DFT results

Formula, Symmetry, Case, Method, Remark, Result, experimental value
Hf3Ge2, P4/mbm, -, GGA-PBEsol, -, volume per atom 18.3 Å3/atom, -
MnP-type NiSi (001) surface, -, 5.6-Å-thick slab, GGA-PBEsol, -, work function Φ 4.40 eV, NiSi (Pnma): work function = 4.84 eV
CrVS4, No. 187, "neutral Cr on the vanadium site (Cr_V), calculated in a cell of 24 atoms", r2SCAN+rVV10, -, electronic DOS in a window of about ±0.4 eV centered on the Fermi energy 0.250 states/eV per atom; spin polarization near the Fermi level -48.40 %; maximum site-projected spin moment 1.641 μ_B, -
In2Ga2AlSb5, No. 20, -, r²SCAN, -, E_f -0.22 eV per atom, -
CuCrS2, R3m, "neutral Cu vacancy, 28-atom cell", r²SCAN, "doubtful: the moment doesn't fit the electron count, so bands are partly filled on this k-mesh", total magnetic moment per cell 20.15 μ_B; maximum site-projected spin moment 2.811 μ_B, -
TiO2, C2221, "F substituting for O (site 3 of 3), 1 in 24", GGA-PBE, -, ΔE_sub 0.65 eV, -
Pd (111) surface, -, 11.4-Å-thick slab, GGA-PBE, -, electronic DOS in a window of about ±0.2 eV centered on the Fermi energy 2.325 states/eV per atom, -
W2MoSi6, No. 69, "neutral vacant Si site (VSi) (next to 1 Mo, 5 Si and 4 W), calculated in a cell of 27 atoms", r2SCAN+SOC, -, electronic DOS in a window of about ±0.4 eV centered on the Fermi energy 0.336 states/eV per atom, -
NiSb2, Pnnm, -, r²SCAN, -, electronic DOS in a window of about ±0.4 eV centered on the Fermi energy 0.401 states/eV per atom, -
ordered Ga0.2Al0.8As (100) surface, No. 44, 8.0-Å-thick slab, GGA-PBE, -, conduction band minimum below the vacuum level 4.15 eV, -
PdTeSe, No. 156, "neutral interstitial H (H_i), calculated in a cell of 27 atoms", GGA-PBE, -, electronic DOS in a window of about ±0.4 eV centered on the Fermi energy 0.417 states/eV per atom, -
ordered Ge0.25Si0.75, No. 148, "neutral vacant Si site (VSi), 32-atom supercell, Ge-rich conditions", PET-OMat-S (machine-learned potential), -, E_f 1.83 eV, -
ordered GeSe1.5S0.5, -, ultrathin sheet, GGA-PBE, -, a 7.165 angstrom; average nearest-neighbor distance 2.528 angstrom; thickness between the outermost atoms 3.064 angstrom; average distance from Ge to its 6 nearest neighbors 2.548 angstrom, -
Si3CGe2, I-4m2, "(100) surface, 5.4 Å film", GGA-PBEsol, -, average nearest-neighbor distance 2.162 angstrom; film thickness (nucleus to nucleus) 4.700 angstrom; shortest interatomic distance 1.871 angstrom, -
ZrMoTe4, P21/m, -, GGA-PBEsol, doubtful: it includes the strain energy of another functional's geometry, E_f -0.50 eV per atom, -
Na3Sb, No. 63, "Bi substituting for Sb (BiSb), -1.2% biaxial strain in the (11-20) plane, 1/8 doping", r²SCAN, doubtful: it includes the strain energy of another functional's geometry, ΔE_sub 0.30 eV, -
Ba2TiPbO6, No. 99, "neutral interstitial Ti (Ti_i), 30 atoms per supercell, pure elements as reference", r2SCAN+rVV10, doubtful: it includes the strain energy of another functional's geometry, E_f -1.87 eV, -
NbCo2Al, P4/mmm, "(110) surface, 5.9 Å film", r²SCAN, -, work function Φ 4.37 eV, -
alpha-GeTe (11-20) surface, -, 10.6-Å-thick slab, SevenNet-0 (machine-learned potential), -, E_surf 0.30 J/m2, -
B2 RuAl, No. 221, "neutral vacant Ru site (VRu), calculated in a cell of 32 atoms", optB88-vdW, -, electronic DOS in a window of about ±0.4 eV centered on the Fermi energy 0.679 states/eV per atom, -
In2GaAs3, No. 156, -, GGA-PBEsol, -, a 4.208 angstrom; cell length c 10.33 angstrom; ρ_calc 5.496 g/cm3; average nearest-neighbor distance 2.546 angstrom; shortest interatomic distance 2.462 angstrom, -
Si5GeN8, Pm, "neutral Ge interstitial, 28-atom cell, from the pure elements", MACE-MPA-0 (machine-learned potential), -, E_f 4.05 eV, -
Ti2Cu, I4/mmm, -, r²SCAN, -, a 2.926 angstrom; cell length c 10.68 angstrom; ρ_calc 5.783 g/cm3; average nearest-neighbor distance 2.693 angstrom; shortest interatomic distance 2.693 angstrom, "a = 2.943, c = 10.784 Å"
NbP, I41md, "(110) surface, 8.2 Å film", GGA-PBE, doubtful: it includes the strain energy of another functional's geometry, E_surf 2.15 J/m2, -
Li3Bi, No. 71, -, GGA-PBE, -, volume per atom 19.5 Å3/atom, -
LaCu2, P6/mmm, "(11-20) surface, 4.3 Å film", SevenNet-0 (machine-learned potential), -, E_surf 1.03 J/m2, -
BaGa5, No. 191, -, PET-OMAD-S (machine-learned potential), -, volume per atom 21.8 Å3/atom, -
CoNiGeSi (100) surface, No. 4, 9.2-Å-thick slab, GGA-PBE, -, electronic DOS in a window of about ±0.2 eV centered on the Fermi energy 0.628 states/eV per atom, -
IrCuAl4, I422, "(100) surface, 9.0 Å film", GGA-PBEsol, -, work function Φ 4.25 eV, -
ullmannite-type PdSbS, P213, "(001) surface, 6.3 Å film", GGA-PBE, -, average nearest-neighbor distance 2.474 angstrom; film thickness (nucleus to nucleus) 4.608 angstrom; shortest interatomic distance 2.468 angstrom, -
InBi, P4/nmm, -, GGA-PBE, -, volume per atom 31.3 Å3/atom, volume = 29.88 Å³/atom (diffraction)
Ta2NbB2, No. 127, -, WC, -, electronic DOS in a window of about ±0.4 eV centered on the Fermi energy 0.298 states/eV per atom, -